First-principles data

We ran r2SCAN+rVV10 on a sheet of ZrSnS4 (space group P2/m) (4 layers) and found that its conduction band minimum below the vacuum level is 6.46 eV.
We ran PET-OMat-S+D3(BJ) (machine-learned potential) on a sheet of SnO (space group Pmn21) (2 layers) and found that its cleavage energy is 0.41 J/m^2.
We ran r²SCAN on a neutral native S interstitial in NbPtSSe3 (space group P3m1) (24-atom cell) and found that its density of states N(E) averaged over approximately E_F ± 0.4 eV is 0.302 states/eV per atom.
When GeSi3C3Sn (space group P3m1) is calculated with PET-MAD-S 1.6 (machine-learned potential), the mean atomic volume is 14.0 Å3/atom.
In experiments on CoPd (alloy, Fm-3m), the saturation moment per atom is 1.165 μB (magnetic induction). When CoPd (space group Pmmm) is calculated with optB88-vdW, the net spin moment is 1.03 μ_B/atom.
When the (110) surface of TaNO (space group C2/m) (3.7 Å film) is calculated with LDA, the conduction band minimum below the vacuum level is 4.29 eV.
When Bi incorporated on the Te sublattice (next to 3 V) in WVS2Te2 (space group P3m1) (1 in 8) is calculated with PBE+D3(BJ), the a-axis lattice constant is 3.317 angstrom, the c lattice constant is 12.73 angstrom, the average distance from the impurity site to the 3 nearest atoms is 2.928 angstrom and the change in cell volume per atom is 0.528 %.
When Cs2PbSnI5Br (space group Pmmm) is calculated with SevenNet-l3i5 (machine-learned potential), the formation enthalpy is -1.13 eV atom⁻¹.
When Fe3Pt (Pm-3m) is measured, the ordered moment is 2.7 μB (for Fe). We ran PBEsol on L12 Fe3Pt (space group Pm-3m) and found that its density of states N(E) averaged over approximately E_F ± 0.2 eV is 1.158 states/eV per atom, its mean Fermi speed is 3.181 10⁵ m/s, its spin polarization P close to the Fermi level is -36.70 % and its highest spin magnetic moment among all atomic sites is 2.577 μ_B.
We ran PBEsol on a two-dimensional crystal of ordered As2Se0.5S2.5 and found that its conduction band minimum below the vacuum level is 3.45 eV.
We ran PBEsol on the (001) surface of rutile CrO2 (space group P42/mnm) (5.8 Å film) and found that its average distance from each atom to its closest neighbor is 1.755 angstrom, its film thickness measured between the outermost atomic centers is 4.664 angstrom and its minimum atomic pair distance r_min is 1.723 angstrom.
We ran PBEsol on a neutral Hg vacancy in CdHgPI (space group Pmm2) (32-atom cell) and found that its theoretical largest eigenvalue gap in the neighborhood of the Fermi level is 0.489 eV and its theoretical energy gap between occupied and unoccupied states is 0.127 eV.
We ran r2SCAN+D3(BJ) on a two-dimensional crystal of ordered Sb2Se1.5Te1.5 (space group Cm) (2 layers) and found that its cleavage energy is 0.33 J/m^2.
When a (001) thin film of RbBH4 (rubidium borohydride) (about 10 Å thick (on the ordered crystal's own axes), with Cl for the outermost H) is calculated with PBE, the E_vac − E_VBM is 3.82 eV.
When a neutral Hf vacancy in Ti2HfCN2 (space group P3m1) (24-atom cell, from the pure elements) is calculated with PET-OMAD-S (machine-learned potential), the energy of formation is 5.45 eV.
We ran PBEsol on S incorporated on the N sublattice (next to 4 Mo and 2 Nb) in NbMoN2 (space group Imm2) (12.5% S) and found that its density of states N(E) averaged over approximately E_F ± 0.4 eV is 0.425 states/eV per atom.